Computed values

PuPt2 in Fd-3m by DFT-r2SCAN => volume per atom 19.1 Å^3/atom; vs lab value: volume = 18.53 Å³/atom (diffraction)
Ti5Ni2Zn4 in I4/mmm by DFT-r2SCAN => volume per atom 14.5 Å^3/atom
Ta6Mo5Ni in Immm by DFT-r2SCAN => volume per atom 16.3 Å^3/atom
trigonal Ti36F in P-3m1, #164, NSP calculation by DFT-r2SCAN => volume per atom 17.0 Å^3/atom
orthorhombic CuZn2InS4 in Pmn21, #31 by DFT-r2SCAN => volume per atom 20.4 Å^3/atom
PuHgBi2 in P4/nmm by DFT-r2SCAN => volume per atom 28.4 Å^3/atom
Sc17SnB36 in R-3m by DFT-r2SCAN => volume per atom 10.1 Å^3/atom
Ca3Si8P14 in P21/c by DFT-r2SCAN => volume per atom 20.6 Å^3/atom